PBE gives Cs1 Na1 Te1 (space group #129) (remark: without LO-TO splitting) a highest Γ-point phonon frequency of 168 1/cm.
SevenNet-0 (machine-learned potential) predicts that In3Al2BAs6 (space group Cm) (remark: without LO-TO splitting) has a highest Γ-point phonon frequency of 551 1/cm.
PET-OMat-S (machine-learned potential) predicts that F8 Mn3 Zn1 (space group #111) (remark: without LO-TO splitting) has a highest Γ-point phonon frequency of 452 1/cm.
PET-MAD-S 1.6 (machine-learned potential) gives NaAgFBr (space group R3m) (remark: without LO-TO splitting) a highest Γ-point phonon frequency of 202 1/cm.
PBEsol gives Ga1 P2 Tl1 (space group #160) (on the lattice of TlInP2) (remark: without LO-TO splitting) a highest Γ-point phonon frequency of 292 1/cm.
PBEsol predicts that SnSi2Ge3 (space group I-4m2) (-0.75% biaxial strain in the (001) plane) (remark: without LO-TO splitting) has a highest Γ-point phonon frequency of 387 1/cm.
r²SCAN+rVV10 gives β-LiPb (remark: doubtful; without LO-TO splitting) a highest Γ-point phonon frequency of 334 1/cm.
Stillinger-Weber (force field) predicts that Ga1 N1 (+2% uniaxial strain along [1-100], other dimensions held) (remark: without LO-TO splitting) has a highest Γ-point phonon frequency of 853 1/cm. Experiment gives unstrained Ga1 N1 (P63mc) a highest zone-centre phonon of 692 cm⁻¹ (300 K, inelastic x-ray scattering).
PBE gives ordered TiSi0.5Ge0.5 (space group #10) (remark: without LO-TO splitting) a highest Γ-point phonon frequency of 339 1/cm.
SevenNet-0 (machine-learned potential) predicts that BaSnHf2O6 (space group I-42m) (remark: without LO-TO splitting) has a highest Γ-point phonon frequency of 778 1/cm.
MACE-MPA-0 (machine-learned potential) predicts that Hf2ZrNbO8 (space group Pmm2) (remark: without LO-TO splitting) has a highest Γ-point phonon frequency of 672 1/cm.
PBE gives L12 PtFe3 (space group #221) (remark: without LO-TO splitting) a highest Γ-point phonon frequency of 271 1/cm.
PBE predicts that CsCl-type CoSi (space group #221) (+3.6% biaxial strain in the (111) plane) (remark: without LO-TO splitting) has a highest Γ-point phonon frequency of 335 1/cm. Measurements on unstrained CoSi (B20 cubic, P213) find a highest zone-centre phonon of 423.4 cm⁻¹ (single crystal, 40 K, inelastic neutron scattering).
LDA gives Cd1 Hg3 S3 Se1 (space group #38) (remark: without LO-TO splitting) a highest Γ-point phonon frequency of 288 1/cm.
PET-OMAD-S (machine-learned potential) predicts that In4AlPSb4 (space group P4mm) (remark: without LO-TO splitting) has a highest Γ-point phonon frequency of 260 1/cm.
Tersoff (force field) gives GeSi2 (space group P-3m1) (+2.4% biaxial strain in the (0001) plane) (remark: without LO-TO splitting) a highest Γ-point phonon frequency of 507 1/cm.
PBE predicts that Al2 Ni1 Ru1 (space group #123) (+1.6% biaxial strain in the (001) plane, other dimensions held) (remark: without LO-TO splitting) has a highest Γ-point phonon frequency of 367 1/cm.
vdW-DF gives Ag1 I1 O4 (space group #121) (+2% biaxial strain in the (001) plane) (remark: without LO-TO splitting) a highest Γ-point phonon frequency of 649 1/cm.
PET-OMat-S (machine-learned potential) gives Cu1 Pt1 Sn2 (space group #164) (remark: without LO-TO splitting) a highest Γ-point phonon frequency of 217 1/cm.
MACE-MPA-0 (machine-learned potential) predicts that Cu3 Sn1 (space group #194) (remark: without LO-TO splitting) has a highest Γ-point phonon frequency of 194 1/cm.
PET-MAD-S 1.6 (machine-learned potential) gives a sheet of Sb2Te3 (-1% biaxial strain in its plane) (remark: without LO-TO splitting) a highest Γ-point phonon frequency of 183 1/cm.
EAM (force field) gives L10 AuCu (space group P4/mmm) (+2% biaxial strain in the (001) plane) (remark: without LO-TO splitting) a highest Γ-point phonon frequency of 198 1/cm.
SevenNet-l3i5+D3(BJ) (machine-learned potential) predicts that SrCaZr2O6 (space group P4/mmm) (remark: without LO-TO splitting) has a highest Γ-point phonon frequency of 838 1/cm.
r²SCAN+D3(BJ) gives Ba1 Si2 (space group #191) (remark: without LO-TO splitting) a highest Γ-point phonon frequency of 433 1/cm. Measurements on Ba1 Si2 (orthorhombic, Pnma) find a highest zone-centre phonon of 486 cm⁻¹ (film, Raman microscopy).